DFT results

* rhombohedral SnHfO₃ (R3m), initially R3c: r2SCAN meta-GGA volume 14.4 Å³ per atom
* monoclinic InAlB₂N₄ (Pm): HSE06 hybrid DFT theoretical smallest direct gap 3.498 eV
* Rh2O3(II)-type Ga₂O₃, -2% [001] uniaxial strain: DFT (PBEsol) volume 9.4 Å³ per atom [measured: unstrained Ga2O3 (C2/m): volume 10.44 Å³/atom (273 K, diffraction)]
* monoclinic In₂AlPSb₂ (Cm), at p = 2 GPa: HSE06 hybrid DFT longest distance from Sb to its first shell of neighbours 2.798 Å, change in volume -3.289 %
* monoclinic TlGaPBi (Cc): HSE06 hybrid DFT energy of formation -0.01 eV per atom
* rhombohedral Pb₄SSeTe₂ (R3m), at p = 3 GPa: SevenNet-l3i5 (machine-learned potential) (remark: without LO-TO splitting) top optical phonon 199 cm⁻¹
* monoclinic PtAu₂ (C2/m), +2.4% [100] uniaxial strain: EAM (force field) energy relative to the unstrained cell 2.504 meV/atom, uniaxial stress, positive in tension 2.092 GPa
* rhombohedral MoS₂ (R3̄m): r2SCAN+rVV10 lattice constant a 3.191 Å, lattice constant c 18.32 Å, density 4.937 g/cm³, mean distance to the nearest neighbour 2.419 Å, mean distance from Mo to its 6 nearest neighbours 2.419 Å [measured: MoS2 (hexagonal, molybdenite, P63/mmc): density 5.06 g/cm³ (288 K)]
* tetragonal Zn₄SSeTe₂ (P4̄2m): PET-MAD-S 1.6 (machine-learned potential) bulk modulus 55 GPa
* Al7P4As2Sb (R3m): DFT (PBEsol) (remark: without LO-TO splitting) top optical phonon 450 cm⁻¹
* tetragonal TaNb₅Ir₂ (I4/mmm): r2SCAN meta-GGA volume 17.1 Å³ per atom
* rhombohedral Cd₃Zn₂S₄Se (R3m): PBE0+SOC theoretical band gap 2.26 eV
* orthorhombic Cs₂SI₂Cl₂Br₂ (Fmmm): WC (remark: doubtful: it includes the strain energy of another functional's geometry) energy of mixing from Cs2SCl4Br2 and Cs2SI4Br2 in the I4/mmm structure -20.52 meV/atom
* InAl2NAs2 (P3m1), -1.5% biaxial strain in the (0001) plane, other dimensions held: DFT (PBEsol) theoretical band gap 0.00 eV
* cubic TaNiSi (F4̄3m), at p = 5 GPa: MACE-MPA-0 (machine-learned potential) volume 14.6 Å³ per atom
* trigonal Cu₂HfAs₂ (P3̄m1): WC energy of formation -0.36 eV per atom